First-principles data

r2SCAN0 gives thortveitite-type Sc$_{2}$Ge$_{2}$O$_{7}$ a volume of 12.3 Å³ per atom.
r2SCAN+rVV10 predicts that Cu3Nb7O19 (space group P63/m) has a net spin moment of 0.00 μB per atom.
full matrix elements in PBEsol, on HSE06's bands predicts that orthorhombic Al$_{2}$MgGeN$_{4}$ (space group Pmn2$_{1}$, No. 31) (carriers: electrons) has a μ$_{e}$ from full e–ph matrix elements of 640 cm² V⁻¹ s⁻¹.
r2SCAN meta-GGA gives the hexagonal Li$_{2}$O$_{2}$ (10$\bar{1}$0) surface a valence band maximum below the vacuum level of 3.64 eV.
r2SCAN meta-GGA gives hexagonal CdSe (space group P6$_{3}$mc, No. 186) a volume of 28.8 Å³ per atom.
r2SCAN meta-GGA gives tetragonal Ga$_{2}$Cu$_{2}$Er (space group I4/mmm, No. 139) a volume of 16.6 Å³ per atom.
anisotropic Eliashberg theory in r2SCAN gives LiSc3S4 (space group Cmmm) a r2SCAN superconducting critical temperature from the anisotropic Eliashberg equations with any spin–orbit coupling (SOC) correction applied of 1.1 K.
r2SCAN+DMFT at 600 K with J = 0.3 eV and a fixed double counting, paramagnetic, with an assumed rate for phonons predicts that D03-ordered AlFe$_{3}$ (j: 0.3, double counting: fixed, bands: r2scan, kelvin: 600) has a paramagnetic-state electrical resistivity at 600 K from dynamical mean-field theory of 158 micro-ohm cm.
r2SCAN meta-GGA predicts that tetragonal Ir$_{3}$Pu$_{4}$Li (space group I4/mcm, No. 140) (remark: the magnetic order is undecided) has a largest atom-resolved magnetic moment of 4.69 Bohr magnetons, a saturation magnetisation μ_0M_s of 0.00 T, an absolute value of the spin polarization at E$_{F}$ of 0.00 % and a lowest energy among non-FM spin configurations, referenced to FM of -2 meV per magnetic atom.
r2SCAN, with independent particles gives tetragonal SnNi$_{2}$Sc$_{2}$ (space group P4/mbm, No. 127) a film extinction coefficient at 365 nm of 2.71 and a thin-film refractive index (n) at λ = 365 nm of 2.40.
r2SCAN meta-GGA gives La4Al3O10 (space group I4/mmm) a net spin moment of 0.00 μB per atom.
r2SCAN meta-GGA predicts that the orthorhombic Co$_{2}$SiO$_{4}$ (201) surface (space group Pnma, No. 62) (remark: may be polar) has a surface energy of 1.18 J/m2.
an independent-particle absorption spectrum with spin-orbit coupling (r2SCAN, with HSE06's shift) predicts that ZnAlSbTe (space group R3m) (gap: HSE06, wavelength: 589, thickness: 500) has a theoretical SOC-included offset of the absorption edge above E$_{g}$ of 0.44 eV, a refractive index n at 589 nm (with SOC) of 3.31 and a double refraction at a wavelength of 589 nm with spin-orbit effects included of 0.057.
r2SCAN meta-GGA gives orthorhombic IrSmSb (space group Pnma, No. 62) (remark: 4f moments left out) a net spin moment of 0.00 μB per atom.
optB86b-vdW gives hexagonal ZnP$_{2}$ (space group P6$_{3}$/mmc, No. 194) a volume of 16.0 Å³ per atom. Measurements on ZnP2 (P41212) find a volume of 19.99 Å³/atom (diffraction).
Boltzmann equation in r2SCAN, with Na's mass set to 6 predicts that Na2TiGeO5 (space group P4/nmm) (temperature: 300, mass of: Na, mass: 6.0) has a mean phonon Γ/ω at room temperature (r2SCAN BTE, atomic mass of one species altered) of 14.85 %.